When Th3N4 (R-3m) is measured, the band gap is 1.7 eV. Calculations on Th$_{3}$N$_{4}$ (space group R-3m) with r2SCANh yield a computed bandgap of 2.41 eV.
With HSE06, corrected for spin-orbit coupling, we obtain for berthierite (FeSb$_{2}$S$_{4}$) (space group Pnma) a computed bandgap of 1.96 eV.